VFeSb (F-43m)
functional: PBE
calculated min. direct gap: 0.935 eV

KTiS$_{2}$ (R$\bar{3}$m), under biaxial strain of +3% in the (11$\bar{2}$0) plane
functional: PBE
net magnetic moment μ: 0.25 μB per atom

Hf$_{2}$Ti$_{2}$CN$_{3}$ (R$\bar{3}$m), +4.5% strain along [0001], no Poisson relaxation
functional: PBE
electronic DOS in a window of about ±0.2 eV centered on the Fermi energy: 0.360 states/eV per atom
strain energy: 30.18 meV per atom
longitudinal stress in uniaxial tension (+) or compression (−): 19.20 GPa

PtPd$_{3}$Ge$_{2}$Si$_{2}$ (Pm), under 6 GPa
functional: LDA
electronic DOS in a window of about ±0.2 eV centered on the Fermi energy: 0.239 states/eV per atom

Li$_{3}$AuBr$_{4}$ (I4/mmm)
functional: PET-MAD-S 1.6 (machine-learned potential)
lowest zone-center optical phonon frequency (negative if imaginary): -43.57 1/cm

FeCo$_{2}$Ni (Pmmm)
functional: PET-OMat-S (machine-learned potential)
E$_{f}$: 0.02 eV per atom

MoReTe$_{4}$ (P$\bar{6}$m2)
functional: LDA
E$_{f}$: -0.04 eV per atom

wurtzite AlAs (P6$_{3}$mc)
functional: GFN1-xTB (tight binding)
single-crystal elastic constant C44: 22.06 GPa
Poisson's ratio ν$_{H}$ in the Hill approximation: 0.321
empirically predicted hardness H$_{V}$: 4.142 GPa
v$_{L}$ (polycrystal): 5.159 km s⁻¹
transverse elastic wave velocity in the polycrystal: 2.652 km s⁻¹
θ$_{D}$ from elastic constants: 317.0 K
observed: AlAs (F-43m): longitudinal speed of sound = 5.7 km/s (approximate, derived from GaAs/AlAs superlattice line frequencies with elastic model, along growth axis, Raman folded acoustic phonons); AlAs (sphalerite, F-43m): microindentation hardness = 500 kgf/mm² (50 g load), Debye temperature = 417 K; AlAs (zincblende, F-43m): Poisson's ratio = 0.26

MnZnSe2 (R3m)
functional: PBEsol
remark: not the ground state; doubtful: it includes the strain energy of another functional's geometry
E$_{f}$: -0.42 eV per atom

Hf$_{2}$ZrNb$_{2}$N$_{5}$ (R$\bar{3}$m), under biaxial strain of -2% in the (0001) plane
functional: PBE
volume: 11.1 Å³/atom

MgO (Fm-3m)
functional: LDA
remark: doubtful: it includes the strain energy of another functional's geometry
E$_{f}$: -2.86 eV per atom
observed: formation enthalpy = -3.12 eV/atom (rock salt)

CdMnTe$_{2}$ (Pmmm), shear strain of +3.6% between the [010] and [100] directions
functional: PBEsol
calculated band gap E$_{g}$: 0.00 eV
observed: unstrained CdMnTe2 (alloy, F-43m): band gap = 2.1 eV (293 K, optical absorption edge)

InAlN$_{2}$ (P3m1), uniaxial [0001] strain of +3%
functional: PBEsol
unit cell dimension a: 3.293 angstrom
lattice parameter c: 16.74 angstrom
density: 5.381 g/cm3
average nearest-neighbor distance: 1.995 angstrom
minimum first-shell distance around Al: 1.893 angstrom
longest Al–neighbour distance in the first coordination sphere: 1.991 angstrom

BaZrS3 (Pnma), on the lattice of BaZrSe3
functional: r²SCAN
K$_{0}$: 28 GPa

KYHf$_{2}$O$_{6}$ (I$\bar{4}$2m)
functional: MACE-MPA-0+D3(BJ) (machine-learned potential)
E$_{f}$: -3.47 eV per atom

ZnHgSSe (R3m), under biaxial strain of -0.5% in the (0001) plane
functional: Stillinger-Weber (force field)
strain energy: 0.452 meV per atom
direction-averaged in-plane stress σ$_{ip}$ (positive for tension): -0.602 GPa

AlBNAs (R3m), -2.25% biaxial strain in the (10-10) plane
functional: PET-OMat-S (machine-learned potential)
lowest zone-center optical phonon frequency (negative if imaginary): 140.6 1/cm

Cd$_{3}$SeTe$_{2}$ (P3m1), under 6 GPa
functional: SCAN
calculated min. direct gap: 0.767 eV

TiTaVSi$_{6}$ (P2), under biaxial strain of -1% in the (001) plane
functional: MACE-MPA-0 (machine-learned potential)
volume: 13.6 Å³/atom

CdZnW$_{2}$O$_{8}$ (P2), shear strain of +3% between the [001] and [010] directions
functional: PBEsol
remark: doubtful
electron effective mass: 1.88 m0

beta-Sn (I4$_{1}$/amd), under biaxial strain of -2% in the (001) plane
functional: PET-MAD-S 1.6 (machine-learned potential)
remark: without LO-TO splitting
highest-frequency Γ mode without LO–TO splitting: 129 1/cm
observed: unstrained Sn (beta-Sn, body-centred tetragonal, I41/amd): highest zone-centre phonon = 125.1 cm⁻¹ (300 K, Raman scattering)

BiSb$_{3}$S$_{3}$Te$_{3}$, 2D sheet
functional: PBE
calculated band gap E$_{g}$: 0.77 eV

CaCuOS (Pmmm)
functional: SevenNet-0 (machine-learned potential)
volume: 16.0 Å³/atom

rhombohedral LaAlO3 (R-3c)
functional: PBE
calculated min. direct gap: 4.091 eV
observed: band gap = 5.6 eV (single crystal, optical measurement)

Ta$_{2}$O$_{5}$ (Cmmm), +1.5% strain along [010], no Poisson relaxation
functional: SevenNet-0 (machine-learned potential)
strain energy: 3.522 meV per atom
longitudinal stress in uniaxial tension (+) or compression (−): 5.172 GPa

SrZrC$_{2}$I$_{2}$ (Cm), under biaxial strain of +2.4% in the (001) plane
functional: PBE+D3(BJ)
electronic DOS in a window of about ±0.2 eV centered on the Fermi energy: 0.335 states/eV per atom
strain energy: 7.183 meV per atom
direction-averaged in-plane stress σ$_{ip}$ (positive for tension): 1.967 GPa

TaSbO$_{5}$ (P2/m), under biaxial strain of +2.4% in the (001) plane
functional: PBE
unit cell dimension a: 6.986 angstrom
lattice constant b: 3.951 angstrom
lattice parameter c: 7.733 angstrom
density: 6.274 g/cm3
average nearest-neighbor distance: 1.962 angstrom
minimum first-shell distance around O: 1.908 angstrom

Cs$_{2}$Ni$_{3}$ZrF$_{12}$ (R$\bar{3}$m)
functional: PBE
volume: 17.0 Å³/atom

Pb$_{2}$ZrTiO$_{6}$ (P4mm), (001) biaxial strain, ε$_{∥}$ = +2.4%, ε$_{⊥}$ = 0
functional: PBEsol
calculated min. direct gap: 2.005 eV

HgCdC2O6 (R-3)
functional: HSE06+D3(BJ)
calculated min. direct gap: 3.891 eV

Cd$_{4}$STe$_{3}$ (Pm)
functional: revTPSS
remark: doubtful
electronic DOS in a window of about ±0.2 eV centered on the Fermi energy: 0.018 states/eV per atom

CuZr (Cm)
functional: PBE
electronic DOS in a window of about ±0.2 eV centered on the Fermi energy: 0.994 states/eV per atom